Computed values

According to DFT (r2SCAN), tetragonal BaAg2Ge2 (I4/mmm) has a volume of 23.0 Å³/atom. Experiment gives BaAg2Ge2 (I4/mmm) a volume of 22.42 Å³/atom (diffraction).
According to DFT-PBEsol, hexagonal Co5Cu (P-6m2) has a volume of 10.5 Å³/atom.
At the DFT (r2SCAN) level, PdRhAl4 (P4/mmm) (1 + 1 superlattice) shows a volume of 16.8 Å³/atom.
According to DFT-PBEsol, tetragonal K2Na2PoTe (P4/nmm) (2 + 2 superlattice) has a volume of 35.3 Å³/atom.
At the DFT (r2SCAN) level, rhombohedral Ti2Pd3Pt3 (R-3m) (2 + 2 superlattice) shows a volume of 15.0 Å³/atom.
According to DFT (r2SCAN), rhombohedral LaPtCu2 (R3m) has a volume of 19.5 Å³/atom.
According to DFT-PBEsol, tetragonal ordered PdAl0.5Ga0.5 (P4/mmm) (1 + 1 superlattice) has a volume of 14.2 Å³/atom.
According to PET-OMAD-S (machine-learned potential), CaLaTeSe (P4/mmm) (3 + 3 superlattice) has a volume of 29.3 Å³/atom.
At the DFT (r2SCAN) level, orthorhombic YZn2AlGa (Pma2) (2 + 2 superlattice) shows a volume of 18.1 Å³/atom.
At the DFT-PBEsol level, hexagonal Mg2PdAl (P6_3/mmc) shows a volume of 17.8 Å³/atom.
According to PET-MAD-S 1.6 (machine-learned potential), YZn2Ga2 (P4/nmm) has a volume of 17.9 Å³/atom.
According to PET-OMat-S (machine-learned potential), L12 CrPt3 (Pm-3m) has a volume of 14.9 Å³/atom. In experiments on CrPt3 (Pm-3m), the volume is 14.52 Å³/atom (diffraction).